A15 V3Pd (Pm-3n) | r2SCAN | shear modulus μ 92 GPa | modulus of elasticity 235 GPa
BaSc2(SeO3)4 (P-1) | the study of doping limits (r²SCAN, against HSE06's band edges) | depth of the n-type pinning level below the bottom of the conduction band 2.35 eV
Rb2Cu2ZrS4 (P42/mcm), (001) surface plane, slab: large | the study of adsorption in HSE06+D4 (starting from r²SCAN+rVV10's structures) | H* adsorption energy ΔE_ads (hybrid DFT, HSE06+D4) 1.25 eV
L21 Ni2ZrIn | r2SCAN | E_f -0.44 eV/atom
Ca2ZnP2 (Cmc21) | r2SCAN | E_f -1.16 eV/atom
Zr3Ga3Al (C2/m), (001) surface | r2SCAN | γ_surf 1.57 J/m^2
CsCaCo4P4 (P4/mmm), NSP calculation | r2SCAN | E_f -0.69 eV/atom
Zr10Al3Sb3 (P-62m) | r2SCAN | average energy of a set of vacancies 2.33 eV
Ba3AlAs3 (Cmce) | DD-r²SCANH with spin-orbit coupling | smallest vertical gap relative to the band gap Eg, both from DD-r2SCANH 0.02 eV
VW3 (Fm-3m), (331) surface plane | r2SCAN | γ_surf 3.68 J/m^2
Nb4WSi3 (I4/mcm), (101) surface plane | r2SCAN | workfunction 4.20 eV
Ta7Ru6B8 (P6/m), (10-10) surface | r2SCAN | γ_surf 3.28 J/m^2
Co4Ni3 (R-3m) | r2SCAN | volume 10.6 Å³ per atom
3C-SiC, In-for-Si substitution | r²SCAN, against HSE06's band edges | acceptor level above the VBM 0.59 eV | ionization energy of the deepest defect level, measured from the nearer band edge 0.59 eV
MgMn5O8 (I-4m2) | HSE06 (remark: the magnetic order is undecided) | maximum local moment m_max 4.04 μB | Js 0.38 T | ferromagnetic stabilization energy relative to the lowest competing magnetic order -58 meV per magnetic atom
ZrRh2Au (P4/mmm), (110) surface plane | r2SCAN | γ_surf 2.13 J/m^2
InGeSe3 (P-31m), interstitial H | the study of a defect in DD-RSH-CAM (with r²SCAN+rVV10's lattice and size correction) | acceptor charge transition level (CTL) of the defect above EV in DD-RSH-CAM 1.48 eV | DD-RSH-CAM depth of the defect's deepest level from the nearer band edge 0.17 eV | depth of the hydrogen interstitial donor level below the conduction band edge, from DD-RSH-CAM 0.17 eV | E_f(H_i⁺) at the VBM (DD-RSH-CAM, relative to H2 gas) 0.23 eV
Ca3PbSe4 (R-3m), (01-18) surface plane | r²SCAN+rVV10 (remark: about 0.6 eV more on a face of like energy) | semilocal ionization energy 4.51 eV | electron affinity (semilocal DFT) 2.23 eV
LaZr5N4 (C2/m) | r2SCAN | theoretical density 6.78 g/cm^3 | formation energy with respect to competing phases 186 meV/atom | cohesive energy per atom 6.55 eV/atom | density of states at the Fermi level 0.36 per eV per atom
Hf3Cu4Si4 (Immm) | r2SCAN | bulk elastic modulus 164 GPa
CaYAl4 (F-43m), (110) surface, slab: large | the study of adsorption in BEEF-vdW (on RPBE's structures) | BEEF-vdW error estimate for E_ads(Cl) 0.26 eV
Ba2Mg(BO3)2 (R-3m) | r²SCAN+U ΔSCF, scaled to measurement | predicted lowest Ce³⁺ 4f → 5d excitation energy 4.14 eV
Li4FeW2SbO12 (P1) | r²SCAN+U | bulk elastic modulus 146 GPa
Mg3(BO3)2 (Pnnm) | r2SCAN | ε∞ (r2SCAN) 2.75
Ag2Al2Te3S (C2) | HSE06+D3 | E_f -0.49 eV/atom
CrCo4 (I4/m) | r2SCAN | volume 11.2 Å³ per atom
LaNi2Ga3 (P6/mmm) | derived from r²SCAN, and from the RPA on the lowest face (on RPBE's orbitals, with r²SCAN's relaxation) | product of shear modulus and interatomic spacing divided by the surface energy in the random phase approximation 11.1
LiTeBr4 (Cccm), (100) surface plane | r²SCAN+rVV10 | workfunction 5.77 eV
Ti3Sn2O10 (Cmm2) | G0W0@r²SCAN, before the exciton | computed Eg (G0W0, no excitonic correction) 3.59 eV
Dy3NTe3 (P21/c) | HSE06 (remark: 4f levels left out) | computed minimum direct band gap 1.78 eV
A15 Nb3Pt (Pm-3n), (210) surface | PBEsol | workfunction 4.23 eV
Cu3PS4 (Pmn21) | r²SCAN+rVV10 | volume 16.9 Å³ per atom; vs measured: volume = 17.52 Å³/atom (diffraction)